crystal; symmetry; system; method; remark; result; observed
B2 TiCu; Pm-3m; started as P4/mmm; GGA-PBE; -; formation enthalpy -0.04 eV atom⁻¹; TiCu (P4/nmm): formation enthalpy -19.2 kJ/mol (powder, high-temperature calorimetry)
monoclinic Sn3Ge3N8; Pm; -; PET-MAD-S 1.6 (machine-learned potential); without LO-TO splitting; top zone-centre optical mode 869 cm⁻¹; -
HInO2; Pmn21; -3.6% biaxial strain in the (001) plane; PET-OMat-S (machine-learned potential); -; average volume per atom 10.0 Å^3/atom; unstrained HInO2 (Pmn21): volume 9.80 Å³/atom (diffraction)
BaK2S2; P-3m1; -; r2SCAN+D3(BJ); -; average volume per atom 32.1 Å^3/atom; -